Simulation summary

We ran PBEsol on tetragonal Co2FeNNi in P4/mmm and found that its bulk modulus is 236 GPa. When rhombohedral Ba3O8Sb2 in R-3m ((0001) in-plane biaxial strain of +2.4%, no out-of-plane cell relaxation) is calculated with PBEsol+D3, the calculated band gap is 2.68 eV. We ran LDA on A15 vanadium-gallium (biaxial ε∥ = +1.5%, (001) plane) and found that its volume is 12.9 Å³ per atom. When rhombohedral IrKSe2 in R3m is calculated with PET-OMat-S (machine-learned potential), the elastic constant C44 is 21.84 GPa, the Poisson's ratio (Hill average) is 0.264, the longitudinal speed of sound in a polycrystal is 3.716 km/s, the transverse speed of sound in a polycrystal is 2.105 km/s and the elastic Debye temperature is 242.8 K. When rhombohedral AgRhSe2 in R-3m (constrained to the NaRhSe2 lattice) is calculated with r2SCAN, the mean distance to the nearest neighbour is 2.644 Å and the mean distance from the Ag site to its 6 nearest neighbours is 2.951 Å. When YAgGe2S4 in P2/m is calculated with PET-OMat-S (machine-learned potential) (remark: without LO-TO splitting), the highest zone-center phonon frequency is 279 cm⁻¹. When L12 GeNi3 is calculated with PET-OMat-S (machine-learned potential), the volume is 11.4 Å³ per atom. When In2ZrF6 in C2/m (-1% uniaxial strain along [100]) is calculated with HISS, the calculated smallest direct gap is 4.019 eV. We ran HSE12s on monoclinic Al3CN2Ti6 in C2/m (constrained to the Hf6Al3CN2 lattice) and found that its density of states within about 0.4 eV of the Fermi level is 0.508 states/eV per atom. Experiment gives unstrained SrSiO3 (C2/c) a volume of 14.87 Å³/atom (293 K, diffraction). We ran r2SCAN on α-strontium metasilicate (biaxial ε∥ = -1.6%, (100) plane) and found that its volume is 14.6 Å³ per atom. We ran HSE06 on tetragonal Au2InPd in I-4m2 and found that its lowest optical phonon at the zone centre (negative if imaginary) is 81.47 cm⁻¹. When trigonal Al2AsSb in P3m1 (biaxial ε∥ = +1%, (0001) plane) is calculated with r2SCAN, the strain normal to the (0001) plane is -0.415 %. We ran r2SCAN on monoclinic Ag2HISe in P21/m (constrained to the K2HSeI lattice) (remark: doubtful: a control may not isolate what it is meant to, or may not be quite as described) and found that its mean electronic relative permittivity is 3.793. We ran HSEsol on hexagonal Al3Pd2Y in P6/mmm and found that its calculated band gap is 0.00 eV. We ran r2SCAN on TiWCu in I4mm and found that its resistivity times mean free path, ρλ (in the basal plane) is 9.396 10⁻¹⁶ Ω m² and its resistivity times mean free path, ρλ (along c) is 12.04 10⁻¹⁶ Ω m². We ran r2SCAN on trigonal MoSi2Ti3 in P-3m1 and found that its formation energy is -0.60 eV per atom. When Cs2Ag2HfSeS3 in P1 is calculated with EV93, the calculated band gap is 2.53 eV. When tetragonal Br5ClCs2InNa in I4mm is calculated with PBEsol, the mean electron effective mass is 0.32 electron masses. We ran optB86b-vdW on AlB2-type ZrB2 in P6/mmm (+3% shear strain between [0001] and [1-100]) and found that its density of states within about 0.2 eV of the Fermi level is 0.109 states/eV per atom, its energy relative to the unstrained cell is 7.268 meV/atom and its shear stress is 7.618 GPa. We ran HSE06 on AlB2P2As in I-4m2 (+2% biaxial strain in the (001) plane, other dimensions held) and found that its calculated band gap is 1.45 eV. When Mg3ZnSi2S8 in R-3m is calculated with r2SCAN, the volume is 18.5 Å³ per atom. We ran PBEsol on tetragonal yttrium niobate in I41/amd and found that its formation energy is -3.18 eV per atom. We ran HSE12 on cubic AsLi2Na in Fm-3m (constrained to the NaLi2Sb lattice) and found that its calculated band gap is 1.58 eV. We ran r²SCAN+D3(BJ) on tellurantimony (antimony telluride) (uniaxially strained by -1.6% along [1-100]) and found that its energy relative to the unstrained cell is 1.544 meV/atom and its uniaxial stress, positive in tension is -0.934 GPa. We ran rev-vdW-DF2 on Lu3C2 in P-3m1 and found that its volume is 18.5 Å³ per atom. When tetragonal AgAl5 in P4/mmm is calculated with HSE06, the density of states within about 0.2 eV of the Fermi level is 0.322 states/eV per atom. When CaZrCl6 in Fm-3m is calculated with PET-MAD-S 1.6 (machine-learned potential), the volume is 35.3 Å³ per atom. We ran HSE06 on hexagonal vanadium monoselenide in P63/mmc (uniaxially strained by -2% along [0001]) (remark: not the ground state; without LO-TO splitting) and found that its highest zone-center phonon frequency is 273 cm⁻¹. We ran GAM on tetragonal RuTi2 in I4/mmm and found that its volume is 15.3 Å³ per atom. Experiment gives unstrained Ni3Sn (P63/mmc) a volume of 12.89 Å³/atom (diffraction). We ran r2SCAN on Ni3Sn in P63/mmc (+2.4% uniaxial strain along [1-100]) and found that its volume is 12.7 Å³ per atom. We ran r2SCAN on SnGe5S2Te4 in Cm and found that its volume is 26.8 Å³ per atom. When HfSi2C3 in Imm2 is calculated with r2SCAN, the density is 6.236 g/cm³, the mean distance to the nearest neighbour is 1.928 Å, the lattice constant a is 3.207 Å, the lattice constant b is 9.864 Å, the lattice constant c is 4.558 Å and the mean distance from the Hf site to its 4 nearest neighbours is 2.159 Å.